Computed values

Mo2SSe3, sheet, +3.2% uniaxial strain along a shortest lattice vector, other dimensions held by PBEsol (remark: doubtful) → valence band maximum below the vacuum level 5.40 eV
CaFMgN in I-4m2 by PET-MAD-S 1.6 (machine-learned potential) → Voigt–Reuss–Hill shear modulus 54.70 GPa, Hill-averaged Young's modulus 135.9 GPa, elastic stiffness c11 178.9 GPa, elastic stiffness c12 81.42 GPa, elastic stiffness c13 44.61 GPa, elastic stiffness c33 120.8 GPa
AlIn2Sb3 in P3m1, +2% uniaxial strain along [11-20], other dimensions held by LDA → ⟨d_NN⟩ 2.716 Å, minimum first-shell coordination distance d_min of In 2.768 Å, d_max from In to its first coordination shell 2.798 Å
Cr5La3O14Ti in P321 by PBE+U → average volume per atom 13.4 Å3/atom
Li2MnV3O8 in R3m, -1.5% uniaxial strain along [0001], other dimensions held by revTPSS → net magnetic moment μ 0.57 Bohr magnetons per atom
STeW, 2D sheet by PBE (remark: doubtful) → CBM depth below vacuum 4.41 eV
Al2As3GaInSb in Pm, at 2 GPa by LDA → average volume per atom 24.3 Å3/atom
Ba2O9SrTi3 in P4mm by PBEsol+U → direction-averaged hole mass m_h (harmonic mean) 1.245 m₀
Al3P2As in Pmm2, +3.6% shear strain between [001] and [100] by GFN1-xTB (tight binding) → energy difference ΔE with respect to the unstrained lattice 3.957 meV atom⁻¹, shearing stress (τ) 1.641 GPa
Nb3Mo3Al2 in R32, +2% biaxial strain in the (0001) plane by PBE → density of states N(E) averaged over approximately E_F ± 0.2 eV 0.919 states/eV per atom, energy difference ΔE with respect to the unstrained lattice 10.63 meV atom⁻¹, average of the two in-plane principal stresses (tension taken as positive) 5.060 GPa
Al4As3Ga2Sb3 in Cm, +1.5% biaxial strain in the (100) plane by PBE+D3(BJ) → direction-averaged hole mass m_h (harmonic mean) 0.139 m₀
tetragonal hafnium(IV) oxide by SevenNet-0+D3(BJ) (machine-learned potential) → average volume per atom 11.0 Å3/atom [experimental value: HfO2 (P21/c): volume 11.53 Å³/atom (diffraction)]